First-principles data

| compound | symmetry | case | expt. | method | remark | result |
|---|---|---|---|---|---|---|
| orthorhombic boric oxide (B2O3) | Cmcm, No. 63 | - | B2O3 (P3121): volume = 9.05 Å³/atom (diffraction) | r²SCAN | - | cell volume per atom 10.0 Å³ per atom |
| orthorhombic Ba2Ta2O7 | Cmcm, No. 63 | - | - | r²SCAN | - | formation energy from the elements -3.29 eV per atom |
| orthorhombic CaVO3 | - | (100) surface | - | r²SCAN | - | surface energy per unit area 1.06 J m-2 |
| orthorhombic MnFeB | Fmmm, No. 69 | (131) surface | - | r²SCAN | - | vacuum work function 4.48 eV |
| CF-type monocalcium aluminate | - | N substituting for O (N_O) | - | the study of a defect (r²SCAN, against HSE06's band edges) | - | ΔH_f of the defect at E_F = E_VBM + E_g/2 in its most favorable growth limit 1.35 eV |
| trigonal Ni2Cu5Sn4Sb4 | P-3m1, No. 164 | - | - | r²SCAN | - | cell volume per atom 19.1 Å³ per atom |
| monoclinic Pd5Tl3 | C2/c, No. 15 | (311) surface | - | r²SCAN | - | vacuum work function 4.25 eV |
| orthorhombic GeSi2 | Cmcm, No. 63 | - | - | the study of doping limits (r²SCAN, against HSE06's band edges) | - | p-type dopability limit above the valence band edge -1.56 eV; n-type doping limit below the conduction band minimum -0.91 eV |
| tetragonal Y4Rh2N | P4/mmm, No. 123 | - | - | r²SCAN | - | computed energy gap 0.00 eV |
| Ba5Sn3O | I4/mcm | (112) surface | - | r²SCAN+rVV10 | - | vacuum work function 2.20 eV |
| ZrTi2N3 | P-3m1 | (10-12) surface | - | r²SCAN | - | vacuum work function 2.50 eV |
| cubic KTl3Cl4 | Im-3m, No. 229 | S substituting for Cl (S_Cl) | - | the study of a defect in HSE06 (with r²SCAN+rVV10's lattice and size correction) | - | donor ionisation energy E_C − E_D calculated with HSE06 2.11 eV; HSE06 defect acceptor level above the VBM 0.75 eV; ionisation energy of the defect's deepest level with respect to the nearer band edge (HSE06) 0.75 eV |
| Na2CdSnSe4 | I-4 | - | - | r²SCAN+rVV10 | - | cell volume per atom 29.5 Å³ per atom |
| monoclinic Sc2Zr4GeSe12 | C2/m, No. 12 | - | - | r²SCAN | - | shear modulus μ 24 GPa; elastic modulus 57 GPa |
| tetragonal WSi | P4/nmm, No. 129 | (103) surface | - | r²SCAN | - | vacuum work function 4.50 eV |
| monoclinic TiSi2O6 | Cc, No. 9 | - | - | r²SCAN | - | volumetric mass density 2.55 g/cm^3; energy relative to competing phases 63 meV per atom; E_coh 6.51 eV per atom |
| monoclinic ditellurium pentoxide (Te2O5) | P21, No. 4 | neutral O-site vacancy (V_O) | - | r²SCAN | - | change in total supercell magnetisation on introducing a vacancy 0.00 Bohr magnetons |
| tetragonal YAu2 | I4/mmm, No. 139 | - | - | r²SCAN with the RPA's correction | - | RPA-corrected mean E_vac for a set of vacancies 1.73 eV |
| hexagonal SrAgAs | P63/mmc, No. 194 | elements: metals | - | r²SCAN | another defect is cheaper | minimum anti-site pair energy 2.39 eV |
| orthorhombic potassium lanthanum fluoride (KLaF4) | Pnma, No. 62 | - | - | r²SCAN | - | volumetric mass density 4.45 g/cm^3; energy relative to competing phases -37 meV per atom; E_coh 5.41 eV per atom |
| hexagonal Ti8VB18 | P6/mmm, No. 191 | - | - | r²SCAN | - | formation energy from the elements -1.07 eV per atom |
| monoclinic BaCa(O2)2 | P21/c, No. 14 | (001) surface | - | r²SCAN | - | surface energy per unit area 0.55 J m-2 |
| Sr7AgCu24O32 | Cmmm | - | - | r²SCAN+U | - | shear modulus μ 40 GPa; elastic modulus 106 GPa |
| tetragonal ZnCo2F6 | P42/mnm, No. 136 | - | - | HSE06 | - | computed smallest valence-to-conduction band separation at the same k-point 4.82 eV; volumetric mass density 4.65 g/cm^3; energy relative to competing phases 0 meV per atom |